First-principles data

## Br2 Cl1 Mo1 (space group Fddd)
r2SCAN+U+rVV10 results
largest atomic moment: 2.18 μB
magnetisation: 0.00 T
lead of parallel spins over the best other order: -5 meV per magnetic atom

## Sc2 Te1 (space group P-3m1)
GGA-PBE results
largest atomic moment: 0.28 μB
magnetisation: 0.16 T
size of the spin polarisation at Fermi level: 33 %
lead of parallel spins over the best other order: 1 meV per magnetic atom

## F7 Li1 Ni1 V1 (space group C2221)
r2SCAN+U results
largest atomic moment: 1.72 μB
magnetisation: 0.00 T
lead of parallel spins over the best other order: -8 meV per magnetic atom

## Ag1 Na1 O6 Os2 (space group P2/c)
r²SCAN results
largest atomic moment: 1.02 μB
magnetisation: 0.00 T
lead of parallel spins over the best other order: -196 meV per magnetic atom

## B2 MnZn
r²SCAN results
largest atomic moment: 3.82 μB
magnetisation: 0.00 T
size of the spin polarisation at Fermi level: 0.0 %
lead of parallel spins over the best other order: -27 meV per magnetic atom
observed: Mn0.50Zn0.50 (alloy, β1, CsCl type, Pm-3m): ordered moment = 3.4 μB (for Mn, canted, total Mn moment, neutron diffraction)

## Na2LiCrF6 (space group P21/c)
r2SCAN+U results
remark: the magnetic order is undecided
largest atomic moment: 2.40 μB
magnetisation: 0.32 T
lead of parallel spins over the best other order: 0.1 meV per magnetic atom

## As4 Ba1 Gd1 Th2 (space group R-3m)
r2SCAN+rVV10 results
remark: the magnetic order is undecided
largest atomic moment: 7.06 μB
magnetisation: 0.00 T
size of the spin polarisation at Fermi level: 0.0 %
lead of parallel spins over the best other order: -1 meV per magnetic atom

## gadolinium chloride (space group R-3c)
r²SCAN results
largest atomic moment: 6.95 μB
magnetisation: 0.00 T
lead of parallel spins over the best other order: 0.0 meV per magnetic atom
observed: GdCl3 (P63/m): saturation magnetisation = 0.845 T (maximum (low-temperature limit) value)

## Mn1 O6 Pt1 Sr2 (space group Fm-3m)
GGA-PBE results
largest atomic moment: 2.54 μB
magnetisation: 0.37 T
size of the spin polarisation at Fermi level: 16 %
lead of parallel spins over the best other order: 40 meV per magnetic atom

## ferric vanadate (space group Cc)
r2SCAN+U results
largest atomic moment: 3.78 μB
magnetisation: 0.00 T
lead of parallel spins over the best other order: -19 meV per magnetic atom
observed: FeVO4 (P-1): ordered moment = 4.51 μB (for Fe, the largest of three sites, along the ellipse's major axis, at 2 K, by neutron diffraction)

## As2 Be1 Fe1 Rb1 (space group P42/mmc)
r2SCAN+rVV10 results
largest atomic moment: 3.10 μB
magnetisation: 0.00 T
lead of parallel spins over the best other order: -409 meV per magnetic atom

## La3Ce4O10Te2 (space group I4mm)
GGA-PBE results
largest atomic moment: 0.39 μB
magnetisation: 0.03 T
size of the spin polarisation at Fermi level: 99 %
lead of parallel spins over the best other order: 0.0 meV per magnetic atom

## Li1 Mn1 N2 (space group I-42d)
r²SCAN results
largest atomic moment: 1.46 μB
magnetisation: 0.00 T
size of the spin polarisation at Fermi level: 0.0 %
lead of parallel spins over the best other order: -10 meV per magnetic atom

## Ni1 O3 Th1 (space group Pm-3m)
r2SCAN+U+rVV10 results
largest atomic moment: 1.55 μB
magnetisation: 0.00 T
lead of parallel spins over the best other order: -262 meV per magnetic atom

## B2 Co1 F2 O3 (space group Cm)
r2SCAN+U+rVV10 results
largest atomic moment: 2.58 μB
magnetisation: 0.00 T
lead of parallel spins over the best other order: -1 meV per magnetic atom

## zirconium trifluoride (space group Pm-3m)
GGA-PBE results
largest atomic moment: 0.46 μB
magnetisation: 0.15 T
size of the spin polarisation at Fermi level: 100 %
lead of parallel spins over the best other order: 23 meV per magnetic atom